First-principles data

crystal & space group & case & lab value & theory & remark & average volume per atom [Å³/atom] \\
\hline
MgV2O6 & C2/m & - & volume = 11.28 Å³/atom (diffraction) & PBEsol & - & 13.2 \\
BeCe$_{2}$As$_{2}$Te & P$\bar{6}$m2, hexagonal & 4.5 GPa & - & PBEsol & - & 28.1 \\
WMo2TiSe8 & P-6m2 & - & - & GFN1-xTB (tight binding) & - & 19.5 \\
BaCaZr$_{2}$O$_{6}$ & P4/mmm, tetragonal & - & - & PBE & - & 14.7 \\
SnTiSi2O8 & I-4m2 & - & - & rigid-ion Morse (force field) & - & 10.5 \\
Hf2Ta3WC6 & Cm & -1% biaxial strain in the (001) plane & - & PBE & - & 11.3 \\
Ag$_{6}$InSn & Pmm2, orthorhombic & - & - & PET-OMat-S (machine-learned potential) & - & 19.8 \\
trigonal Se & P3121 & - & volume = 26.10 Å³/atom (diffraction) & PBEsol & doubtful: it relaxed to a cell whose proportions differ from the given one's by over 8% & 24.0 \\